Q: What does DD-r2SCANH with spin-orbit coupling give for Cs2GaBiH2 [Imm2]?
A: The calculated VBM–CBM gap is 1.95 eV.

Q: What does r2SCAN+rVV10 give for Hg2P2Se6 [P-1]?
A: The calculated VBM–CBM gap is 1.29 eV.

Q: What does r2SCAN give for tetragonal BaCu2O4 [I41/a]?
A: The calculated VBM–CBM gap is 1.01 eV.

Q: What does r2SCAN+rVV10 give for Cs2TeS2 [Imm2]?
A: The calculated VBM–CBM gap is 1.24 eV.

Q: What does HSE06 give for matlockite-type lanthanum oxychloride?
A: The calculated VBM–CBM gap is 5.68 eV.

Task: estimate the HSE06 result for Na3YF6 [Fm-3m].
Answer: calculated VBM–CBM gap 7.34 eV

Task: estimate the r2SCAN result for tetragonal BaIn4Pb4 [I4/mmm].
Answer: calculated VBM–CBM gap 0.00 eV

Q: What does HSE06 give for orthorhombic LiGe2N3 [Cmc21]?
A: The calculated VBM–CBM gap is 4.38 eV.
Experimentally, it has a band gap of 4.16 eV.